DFT results

tetragonal TbSF in P4/nmm by r²SCAN (remark: without LO-TO splitting) -> highest Γ-point phonon frequency 370 cm-1
cubic rubidium hexachlorostannate in Fm-3m by r2SCAN+rVV10 (remark: without LO-TO splitting) -> highest Γ-point phonon frequency 315 cm-1 [experiment: highest zone-centre phonon = 318 cm⁻¹ (at room temperature, by Raman spectroscopy, on small crystals)]
monoclinic silver hexafluorogermanate in P21/c by r²SCAN (remark: without LO-TO splitting) -> highest Γ-point phonon frequency 610 cm-1
rhombohedral zinc indium chromium sulfide Zn2InCr3S8 in R-3m by r²SCAN (remark: without LO-TO splitting) -> highest Γ-point phonon frequency 380 cm-1
tetragonal barium manganese oxide Ba3MnO5 in I4/mcm by r2SCAN+U (remark: has imaginary modes; without LO-TO splitting) -> highest Γ-point phonon frequency 724 cm-1
monoclinic SrZrGe2O7 in C2 by r²SCAN (remark: without LO-TO splitting) -> highest Γ-point phonon frequency 870 cm-1
monoclinic EuB3O6 in C2/c by r²SCAN (remark: has imaginary modes; without LO-TO splitting) -> highest Γ-point phonon frequency 1403 cm-1
monoclinic cesium rubidium neptunium sulfide Cs3Rb2NpS6 in C2/m by r2SCAN+rVV10 (remark: without LO-TO splitting) -> highest Γ-point phonon frequency 337 cm-1
hexagonal C6O3N6 in P63/m by r2SCAN+rVV10 (remark: without LO-TO splitting) -> highest Γ-point phonon frequency 2259 cm-1
monoclinic sodium copper fluoride NaCu3F7 in C2/c by r²SCAN (remark: without LO-TO splitting) -> highest Γ-point phonon frequency 567 cm-1
tetragonal Be2SnGeAs4 in I-4 by r²SCAN (remark: without LO-TO splitting) -> highest Γ-point phonon frequency 540 cm-1
CuAu-ordered GaAlN2 by r²SCAN (remark: without LO-TO splitting) -> highest Γ-point phonon frequency 708 cm-1
monoclinic copper palladium fluoride CuPdF4 in P21/c by r2SCAN+rVV10 (remark: without LO-TO splitting) -> highest Γ-point phonon frequency 564 cm-1
tetragonal chromium zirconium tin oxide CrZrSnO6 in P42nm by r2SCAN+U (remark: without LO-TO splitting) -> highest Γ-point phonon frequency 782 cm-1
LaIr3Ge2 in P6/mmm by r²SCAN (remark: has imaginary modes; without LO-TO splitting) -> highest Γ-point phonon frequency 266 cm-1
tetragonal Sr6(BP4O16)(PO4) in I-4c2 by r²SCAN (remark: without LO-TO splitting) -> highest Γ-point phonon frequency 1205 cm-1
trigonal CaAl2Ge2O8 in P-3 by r²SCAN (remark: without LO-TO splitting) -> highest Γ-point phonon frequency 1080 cm-1
monoclinic CuGeSiP3 in Cm by r²SCAN (remark: without LO-TO splitting) -> highest Γ-point phonon frequency 503 cm-1
monoclinic zinc aluminum fluoride ZnAlF5 in C2/c by r²SCAN (remark: has imaginary modes; without LO-TO splitting) -> highest Γ-point phonon frequency 697 cm-1
trigonal magnesium zinc telluride MgZn4Te5 in P3m1 by r2SCAN+rVV10 (remark: without LO-TO splitting) -> highest Γ-point phonon frequency 303 cm-1
monoclinic AsSeI in P21/c by r2SCAN+rVV10 (remark: without LO-TO splitting) -> highest Γ-point phonon frequency 266 cm-1
monoclinic SrRh2(SeO3)4 in P2/m by r²SCAN (remark: without LO-TO splitting) -> highest Γ-point phonon frequency 841 cm-1
K3Y(BO3)2 in Pnnm by r²SCAN (remark: without LO-TO splitting) -> highest Γ-point phonon frequency 1339 cm-1
trigonal yttrium aluminum fluoride Y2AlF9 in P-3m1 by r²SCAN (remark: without LO-TO splitting) -> highest Γ-point phonon frequency 659 cm-1